Calculated properties

1. monoclinic AgCNS, Sb<sub>S</sub>, site fraction 1/8: DSH calculated maximum gap around the Fermi energy 2.176 eV, calculated electronic gap between occupied and empty levels 1.501 eV, total spin moment m<sub>s</sub> of the cell 1 μ_B, max. atomic spin moment m<sub>s</sub> 0.140 μ_B; vs experiment: AgCNS (C2/c): band gap = 3.4 eV (powder, nanostructure, diffuse reflectance)
2. CsLaIn2I6 (R3): N12-SX calculated maximum gap around the Fermi energy 3.095 eV, calculated electronic gap between occupied and empty levels 3.095 eV
3. rhombohedral CdB<sub>2</sub>GeO<sub>6</sub> (R-3), Zn<sub>Cd</sub>, site fraction 1/4: DD-r2SCANH calculated maximum gap around the Fermi energy 7.190 eV, calculated electronic gap between occupied and empty levels 7.190 eV
4. NaHSe (Ama2): HSE calculated maximum gap around the Fermi energy 3.731 eV, calculated electronic gap between occupied and empty levels 3.731 eV